First-principles data

formula & symmetry & case & theory & remark & result & expt. \\
\hline
BiKS$_2$ & R-3m & - & r²SCAN+rVV10 & doubtful: it includes the strain energy of another functional's geometry & formation energy -1.0 eV per atom & - \\
GaAl2N3 & P3m1 & (11-20) surface, 4.7 Å film & PBE+D3 & - & calculated band gap 1.5 eV & GaAl2N3 (alloy, P63mc): band gap = 4.87 eV (film, optical transmittance and reflectance) \\
Pb$_3$S$_2$Se & P-3m1 & (11-20) surface, 6.3 Å thin film & DFT-HSE06 & doubtful & work function 4.4 eV & - \\
Sc$_4$YN$_5$ & R-3m & - & DFT-HSE06 & - & calculated widest gap near the Fermi level 0.840 eV; calculated gap between filled and empty levels 0.840 eV & - \\
FeNi & P-6m2 & neutral Ni antisite on the Fe site (Ni$_{\mathrm{Fe}}$), 36-atom simulation cell & rSCAN & doubtful & net spin moment of the cell 58.45 μB & - \\
Ba3NBi & Pm-3m & C substituting for N, 14.3% C & DFT-PBEsol & doubtful & largest spin moment on one atom 0.529 μB & - \\
GaInSe$_2$ & R3m & freestanding sheet, 1-layer slab & PBE+D3(BJ) & - & cleavage energy 0.3 J/m² & - \\
perovskite KZnF3 & Pm-3m & - & DFT (LDA) & doubtful & hole mass (harmonic mean over directions) 1.036 m_e & - \\